When Ru₃Ge (Pnma, No. 62) is calculated with r²SCAN, the mean atomic volume is 13.8 A^3/atom.
We ran r2SCAN+rVV10 on Re₂RuZn₂P₃ (Pnma, No. 62) and found that its mean atomic volume is 13.7 A^3/atom.
We ran r²SCAN on BaMn₃S₄ (R3̄m, No. 166) and found that its mean atomic volume is 20.5 A^3/atom.
We ran r2SCAN+rVV10 on AgInAsO₅ (P1̄, No. 2) and found that its mean atomic volume is 13.0 A^3/atom.
We ran r2SCAN+U on Sr₂CrTiO₆ (Fm3̄m, No. 225) and found that its mean atomic volume is 11.6 A^3/atom.
We ran r²SCAN on Pd₃InSi₄ (P2₁/m, No. 11) and found that its mean atomic volume is 17.2 A^3/atom.
We ran r²SCAN on Er₃Ni₄Ge₄ (Immm, No. 71) and found that its mean atomic volume is 16.2 A^3/atom.
We ran r2SCAN+U on NaCe₂Cl₆ (P4₂/m, No. 84) and found that its mean atomic volume is 23.8 A^3/atom.
We ran HSE on Li₂AgSiO₄ (C2/c, No. 15) and found that its mean atomic volume is 11.1 A^3/atom.
When AlTiS3 (R32) (no spin) is calculated with r2SCAN+rVV10, the mean atomic volume is 17.7 A^3/atom.
We ran r²SCAN on Ba₂CaRuSb₃ (P1̄, No. 2) and found that its mean atomic volume is 34.5 A^3/atom.
We ran r2SCAN+rVV10 on AlCO₄ (P1̄, No. 2) and found that its mean atomic volume is 12.1 A^3/atom.
When Rb₈Ba₆Lu₆SnTe₇O₄₂ (R3̄, No. 148) is calculated with r²SCAN, the mean atomic volume is 14.1 A^3/atom.
When Pt₂Au₂IrO₅ (Pmn2₁, No. 31) (NSP calculation) is calculated with r²SCAN, the mean atomic volume is 12.5 A^3/atom.
When MgAu (I4₁/amd, No. 141) is calculated with r²SCAN, the mean atomic volume is 17.5 A^3/atom. Experimentally, MgAu (Pm-3m) has a volume of 17.48 Å³/atom (diffraction).
We ran r2SCAN+rVV10 on MgCdS2 (P2/m) and found that its mean atomic volume is 24.5 A^3/atom.
When AgZnBSe₃ (P6₃/m, No. 176) is calculated with r2SCAN+rVV10, the mean atomic volume is 22.7 A^3/atom.
We ran r²SCAN on La5Cu4GaAl15 (I4) and found that its mean atomic volume is 19.8 A^3/atom.
We ran r²SCAN on HfNbMnFe₃ (R3m, No. 160) and found that its mean atomic volume is 14.2 A^3/atom.
We ran r2SCAN+U on NiPdF₄ (I4₁/a, No. 88) and found that its mean atomic volume is 12.5 A^3/atom.
We ran r2SCAN+rVV10 on MgBeSe₂ (P4̄2₁m, No. 113) and found that its mean atomic volume is 18.8 A^3/atom.
We ran r2SCAN+U on Sr₈ScAl₃Ru₄O₂₄ (Pm3̄m, No. 221) and found that its mean atomic volume is 11.8 A^3/atom.
We ran r²SCAN on CaTa₂Ni₄ (I4/mmm, No. 139) and found that its mean atomic volume is 15.7 A^3/atom.
We ran r²SCAN on BaSnSb₂S₆ (C2/c, No. 15) and found that its mean atomic volume is 27.9 A^3/atom.